Computed values

With GGA-PBEsol, we obtain for the (001) facet of Na2CdSnS4 in I-42m (9.9 Å slab) a mean nearest-neighbor separation of 2.567 angstrom, a height difference between the highest and lowest nuclei in the film of 9.354 angstrom and a shortest interatomic contact of 2.392 angstrom.

Calculations on a neutral H interstitial in In7AlN8 in P-42m (32-atom cell) with GGA-PBE yield a greatest distance moved by any host atom of 0.226 angstrom.

Measurements on the (001) surface of TaC (Fm-3m) find a work function of 4.3 eV ((001) face, experiment quoted from Aizawa). Calculations on the (001) facet of cubic tantalum monocarbide (8.9 Å slab) with GGA-PBEsol yield an electron work function of 3.6 eV.

Calculations on K2Ba3Ca3 in R3m with PET-OMAD-S (machine-learned potential) yield a mean atomic volume of 54 A^3/atom.